First-principles data

| compound | space group | case | method | result | experimental value |
|---|---|---|---|---|---|
| hexagonal PtIn | P6/mmm, No. 191 | - | PBEsol, harmonic | softest optical mode frequency at q = 0 in GGA-PBEsol (negative if unstable) 51 cm^-1; ω<sub>max</sub>(Γ) (PBEsol, no NAC) 197 cm^-1; minimum phonon wavenumber over wave vectors that double the unit cell (DFT-PBEsol, negative when imaginary) 41 cm^-1; most negative imaginary-mode wavenumber calculated with the PBEsol functional (0 if none) 0 cm^-1; upper edge of the PBEsol phonon spectrum 223 cm^-1; mean vibrational frequency calculated with the PBEsol functional 114 cm^-1 | - |
| hexagonal BaAlGe | P-6m2, No. 187 | at: A | PBEsol, harmonic | softest optical mode frequency at q = 0 in GGA-PBEsol (negative if unstable) 56 cm^-1; ω<sub>max</sub>(Γ) (PBEsol, no NAC) 342 cm^-1; minimum phonon wavenumber over wave vectors that double the unit cell (DFT-PBEsol, negative when imaginary) 10 cm^-1; most negative imaginary-mode wavenumber calculated with the PBEsol functional (0 if none) -21 cm^-1; upper edge of the PBEsol phonon spectrum 342 cm^-1; lowest PBEsol phonon frequency at the A point (negative if imaginary) 10 cm^-1 | - |
| ScNbSnB2 | P3m1 | - | PBEsol, harmonic | softest optical mode frequency at q = 0 in GGA-PBEsol (negative if unstable) 90 cm^-1; ω<sub>max</sub>(Γ) (PBEsol, no NAC) 696 cm^-1; minimum phonon wavenumber over wave vectors that double the unit cell (DFT-PBEsol, negative when imaginary) 62 cm^-1; most negative imaginary-mode wavenumber calculated with the PBEsol functional (0 if none) 0 cm^-1; upper edge of the PBEsol phonon spectrum 749 cm^-1; mean vibrational frequency calculated with the PBEsol functional 357 cm^-1 | - |
| Sc2HfZrN4 | P4/mmm | - | PBEsol, harmonic | softest optical mode frequency at q = 0 in GGA-PBEsol (negative if unstable) 175 cm^-1; ω<sub>max</sub>(Γ) (PBEsol, no NAC) 524 cm^-1; minimum phonon wavenumber over wave vectors that double the unit cell (DFT-PBEsol, negative when imaginary) 122 cm^-1; most negative imaginary-mode wavenumber calculated with the PBEsol functional (0 if none) 0 cm^-1; upper edge of the PBEsol phonon spectrum 606 cm^-1; mean vibrational frequency calculated with the PBEsol functional 363 cm^-1 | - |
| tetragonal NbRh | P4/mmm, No. 123 | - | PBEsol, harmonic | softest optical mode frequency at q = 0 in GGA-PBEsol (negative if unstable) 157 cm^-1; ω<sub>max</sub>(Γ) (PBEsol, no NAC) 221 cm^-1; minimum phonon wavenumber over wave vectors that double the unit cell (DFT-PBEsol, negative when imaginary) 91 cm^-1; most negative imaginary-mode wavenumber calculated with the PBEsol functional (0 if none) 0 cm^-1; upper edge of the PBEsol phonon spectrum 259 cm^-1; mean vibrational frequency calculated with the PBEsol functional 154 cm^-1 | - |
| ThIrSi3 | I4mm | element: Ir | PBEsol, harmonic | softest optical mode frequency at q = 0 in GGA-PBEsol (negative if unstable) 93 cm^-1; ω<sub>max</sub>(Γ) (PBEsol, no NAC) 402 cm^-1; minimum phonon wavenumber over wave vectors that double the unit cell (DFT-PBEsol, negative when imaginary) 69 cm^-1; most negative imaginary-mode wavenumber calculated with the PBEsol functional (0 if none) 0 cm^-1; upper edge of the PBEsol phonon spectrum 445 cm^-1; mean vibrational frequency calculated with the PBEsol functional 221 cm^-1 | - |
| rhombohedral Na<sub>2</sub>S | R3m, No. 160 | - | PBEsol, harmonic | softest optical mode frequency at q = 0 in GGA-PBEsol (negative if unstable) 66 cm^-1; ω<sub>max</sub>(Γ) (PBEsol, no NAC) 251 cm^-1; minimum phonon wavenumber over wave vectors that double the unit cell (DFT-PBEsol, negative when imaginary) 36 cm^-1; most negative imaginary-mode wavenumber calculated with the PBEsol functional (0 if none) 0 cm^-1; upper edge of the PBEsol phonon spectrum 294 cm^-1; mean vibrational frequency calculated with the PBEsol functional 166 cm^-1 | - |
| hexagonal Ta<sub>3</sub>Nb<sub>3</sub>BeSn<sub>2</sub> | P-62m, No. 189 | element: Sn | PBEsol, harmonic | softest optical mode frequency at q = 0 in GGA-PBEsol (negative if unstable) 96 cm^-1; ω<sub>max</sub>(Γ) (PBEsol, no NAC) 648 cm^-1; minimum phonon wavenumber over wave vectors that double the unit cell (DFT-PBEsol, negative when imaginary) 45 cm^-1; most negative imaginary-mode wavenumber calculated with the PBEsol functional (0 if none) 0 cm^-1; upper edge of the PBEsol phonon spectrum 672 cm^-1; mean vibrational frequency calculated with the PBEsol functional 199 cm^-1 | - |
| NbBe2B2 | I4/mmm | - | PBEsol, harmonic | softest optical mode frequency at q = 0 in GGA-PBEsol (negative if unstable) 357 cm^-1; ω<sub>max</sub>(Γ) (PBEsol, no NAC) 827 cm^-1; minimum phonon wavenumber over wave vectors that double the unit cell (DFT-PBEsol, negative when imaginary) 154 cm^-1; most negative imaginary-mode wavenumber calculated with the PBEsol functional (0 if none) 0 cm^-1; upper edge of the PBEsol phonon spectrum 827 cm^-1; mean vibrational frequency calculated with the PBEsol functional 487 cm^-1 | - |
| Ra2SrBr6 | Immm | - | PBEsol, harmonic | softest optical mode frequency at q = 0 in GGA-PBEsol (negative if unstable) 40 cm^-1; ω<sub>max</sub>(Γ) (PBEsol, no NAC) 118 cm^-1; minimum phonon wavenumber over wave vectors that double the unit cell (DFT-PBEsol, negative when imaginary) 24 cm^-1; most negative imaginary-mode wavenumber calculated with the PBEsol functional (0 if none) 0 cm^-1; upper edge of the PBEsol phonon spectrum 146 cm^-1; mean vibrational frequency calculated with the PBEsol functional 82 cm^-1 | - |
| YPd2Ge2 | I4/mmm | element: Ge | PBEsol, harmonic | softest optical mode frequency at q = 0 in GGA-PBEsol (negative if unstable) 81 cm^-1; ω<sub>max</sub>(Γ) (PBEsol, no NAC) 272 cm^-1; minimum phonon wavenumber over wave vectors that double the unit cell (DFT-PBEsol, negative when imaginary) 54 cm^-1; most negative imaginary-mode wavenumber calculated with the PBEsol functional (0 if none) 0 cm^-1; upper edge of the PBEsol phonon spectrum 280 cm^-1; mean vibrational frequency calculated with the PBEsol functional 144 cm^-1 | - |
| cubic Li<sub>2</sub>IrGe | F-43m, No. 216 | - | PBEsol, harmonic | softest optical mode frequency at q = 0 in GGA-PBEsol (negative if unstable) 176 cm^-1; ω<sub>max</sub>(Γ) (PBEsol, no NAC) 451 cm^-1; minimum phonon wavenumber over wave vectors that double the unit cell (DFT-PBEsol, negative when imaginary) 62 cm^-1; most negative imaginary-mode wavenumber calculated with the PBEsol functional (0 if none) 0 cm^-1; upper edge of the PBEsol phonon spectrum 460 cm^-1; mean vibrational frequency calculated with the PBEsol functional 260 cm^-1 | - |
| CaMgIn6 | Fm-3m | - | PBEsol, harmonic | softest optical mode frequency at q = 0 in GGA-PBEsol (negative if unstable) 26 cm^-1; ω<sub>max</sub>(Γ) (PBEsol, no NAC) 196 cm^-1; minimum phonon wavenumber over wave vectors that double the unit cell (DFT-PBEsol, negative when imaginary) 34 cm^-1; most negative imaginary-mode wavenumber calculated with the PBEsol functional (0 if none) 0 cm^-1; upper edge of the PBEsol phonon spectrum 196 cm^-1; mean vibrational frequency calculated with the PBEsol functional 95 cm^-1 | - |
| cubic ThBi | Fm-3m, No. 225 | - | PBEsol, harmonic | softest optical mode frequency at q = 0 in GGA-PBEsol (negative if unstable) 133 cm^-1; ω<sub>max</sub>(Γ) (PBEsol, no NAC) 133 cm^-1; minimum phonon wavenumber over wave vectors that double the unit cell (DFT-PBEsol, negative when imaginary) 18 cm^-1; most negative imaginary-mode wavenumber calculated with the PBEsol functional (0 if none) 0 cm^-1; upper edge of the PBEsol phonon spectrum 133 cm^-1; mean vibrational frequency calculated with the PBEsol functional 85 cm^-1 | - |
| Cs3AgTe2 | Cmcm | element: Cs | PBEsol, harmonic | softest optical mode frequency at q = 0 in GGA-PBEsol (negative if unstable) 19 cm^-1; ω<sub>max</sub>(Γ) (PBEsol, no NAC) 134 cm^-1; minimum phonon wavenumber over wave vectors that double the unit cell (DFT-PBEsol, negative when imaginary) -15 cm^-1; most negative imaginary-mode wavenumber calculated with the PBEsol functional (0 if none) -15 cm^-1; upper edge of the PBEsol phonon spectrum 144 cm^-1 | - |
| rhombohedral PbZrO<sub>3</sub> | R3m, No. 160 | - | PBEsol, harmonic | softest optical mode frequency at q = 0 in GGA-PBEsol (negative if unstable) 84 cm^-1; ω<sub>max</sub>(Γ) (PBEsol, no NAC) 558 cm^-1; minimum phonon wavenumber over wave vectors that double the unit cell (DFT-PBEsol, negative when imaginary) -78 cm^-1; most negative imaginary-mode wavenumber calculated with the PBEsol functional (0 if none) -78 cm^-1; upper edge of the PBEsol phonon spectrum 788 cm^-1 | - |
| cubic Cs<sub>2</sub>CuScCl<sub>6</sub> | Fm-3m, No. 225 | - | PBEsol, harmonic | softest optical mode frequency at q = 0 in GGA-PBEsol (negative if unstable) 31 cm^-1; ω<sub>max</sub>(Γ) (PBEsol, no NAC) 287 cm^-1; minimum phonon wavenumber over wave vectors that double the unit cell (DFT-PBEsol, negative when imaginary) 31 cm^-1; most negative imaginary-mode wavenumber calculated with the PBEsol functional (0 if none) 0 cm^-1; upper edge of the PBEsol phonon spectrum 331 cm^-1; mean vibrational frequency calculated with the PBEsol functional 124 cm^-1 | - |
| tetragonal SrOs<sub>2</sub>Ge<sub>2</sub> | I4/mmm, No. 139 | element: Ge | PBEsol, harmonic | softest optical mode frequency at q = 0 in GGA-PBEsol (negative if unstable) 71 cm^-1; ω<sub>max</sub>(Γ) (PBEsol, no NAC) 261 cm^-1; minimum phonon wavenumber over wave vectors that double the unit cell (DFT-PBEsol, negative when imaginary) 52 cm^-1; most negative imaginary-mode wavenumber calculated with the PBEsol functional (0 if none) 0 cm^-1; upper edge of the PBEsol phonon spectrum 262 cm^-1; mean vibrational frequency calculated with the PBEsol functional 159 cm^-1 | - |
| orthorhombic BaSnH | Cmcm, No. 63 | - | PBEsol, harmonic | softest optical mode frequency at q = 0 in GGA-PBEsol (negative if unstable) 52 cm^-1; ω<sub>max</sub>(Γ) (PBEsol, no NAC) 799 cm^-1; minimum phonon wavenumber over wave vectors that double the unit cell (DFT-PBEsol, negative when imaginary) 25 cm^-1; most negative imaginary-mode wavenumber calculated with the PBEsol functional (0 if none) 0 cm^-1; upper edge of the PBEsol phonon spectrum 829 cm^-1; mean vibrational frequency calculated with the PBEsol functional 296 cm^-1 | - |
| cubic NaTaO3 | Pm-3m | element: Na | PBEsol, harmonic | softest optical mode frequency at q = 0 in GGA-PBEsol (negative if unstable) -59 cm^-1; ω<sub>max</sub>(Γ) (PBEsol, no NAC) 580 cm^-1; minimum phonon wavenumber over wave vectors that double the unit cell (DFT-PBEsol, negative when imaginary) -120 cm^-1; most negative imaginary-mode wavenumber calculated with the PBEsol functional (0 if none) -120 cm^-1; upper edge of the PBEsol phonon spectrum 968 cm^-1; ω<sub>tilt</sub> of the octahedra (PBEsol, negative if imaginary) -120 cm^-1 | - |
| half-Heusler LuAuSn | - | element: Au | PBEsol, harmonic | softest optical mode frequency at q = 0 in GGA-PBEsol (negative if unstable) 131 cm^-1; ω<sub>max</sub>(Γ) (PBEsol, no NAC) 143 cm^-1; minimum phonon wavenumber over wave vectors that double the unit cell (DFT-PBEsol, negative when imaginary) 57 cm^-1; most negative imaginary-mode wavenumber calculated with the PBEsol functional (0 if none) 0 cm^-1; upper edge of the PBEsol phonon spectrum 162 cm^-1; mean vibrational frequency calculated with the PBEsol functional 112 cm^-1 | - |
| monoclinic Sr<sub>3</sub>Ru(CN)<sub>4</sub> | Cm, No. 8 | - | PBEsol, harmonic | softest optical mode frequency at q = 0 in GGA-PBEsol (negative if unstable) 52 cm^-1; ω<sub>max</sub>(Γ) (PBEsol, no NAC) 1860 cm^-1; minimum phonon wavenumber over wave vectors that double the unit cell (DFT-PBEsol, negative when imaginary) -47 cm^-1; most negative imaginary-mode wavenumber calculated with the PBEsol functional (0 if none) -47 cm^-1; upper edge of the PBEsol phonon spectrum 1895 cm^-1 | - |
| orthorhombic Zr<sub>3</sub>C<sub>2</sub> | Fddd, No. 70 | - | PBEsol, harmonic | softest optical mode frequency at q = 0 in GGA-PBEsol (negative if unstable) 110 cm^-1; ω<sub>max</sub>(Γ) (PBEsol, no NAC) 611 cm^-1; minimum phonon wavenumber over wave vectors that double the unit cell (DFT-PBEsol, negative when imaginary) 65 cm^-1; most negative imaginary-mode wavenumber calculated with the PBEsol functional (0 if none) 0 cm^-1; upper edge of the PBEsol phonon spectrum 611 cm^-1; mean vibrational frequency calculated with the PBEsol functional 335 cm^-1 | - |
| LiSc(CN2)2 | P2/m | - | PBEsol, harmonic | softest optical mode frequency at q = 0 in GGA-PBEsol (negative if unstable) 144 cm^-1; ω<sub>max</sub>(Γ) (PBEsol, no NAC) 2061 cm^-1; minimum phonon wavenumber over wave vectors that double the unit cell (DFT-PBEsol, negative when imaginary) 56 cm^-1; most negative imaginary-mode wavenumber calculated with the PBEsol functional (0 if none) 0 cm^-1; upper edge of the PBEsol phonon spectrum 2229 cm^-1; mean vibrational frequency calculated with the PBEsol functional 558 cm^-1 | - |
| beta-CoO<sub>2</sub>H | - | - | PBEsol, harmonic | softest optical mode frequency at q = 0 in GGA-PBEsol (negative if unstable) -333 cm^-1; ω<sub>max</sub>(Γ) (PBEsol, no NAC) 1300 cm^-1; minimum phonon wavenumber over wave vectors that double the unit cell (DFT-PBEsol, negative when imaginary) -508 cm^-1; most negative imaginary-mode wavenumber calculated with the PBEsol functional (0 if none) -508 cm^-1; upper edge of the PBEsol phonon spectrum 1627 cm^-1 | - |
| wurtzite MgS | P63mc | - | PBEsol, harmonic | softest optical mode frequency at q = 0 in GGA-PBEsol (negative if unstable) 85 cm^-1; ω<sub>max</sub>(Γ) (PBEsol, no NAC) 337 cm^-1; minimum phonon wavenumber over wave vectors that double the unit cell (DFT-PBEsol, negative when imaginary) 64 cm^-1; most negative imaginary-mode wavenumber calculated with the PBEsol functional (0 if none) 0 cm^-1; upper edge of the PBEsol phonon spectrum 426 cm^-1; mean vibrational frequency calculated with the PBEsol functional 242 cm^-1 | MgS (Fm-3m): highest zone-centre phonon = 240 cm⁻¹ (infrared spectroscopy) |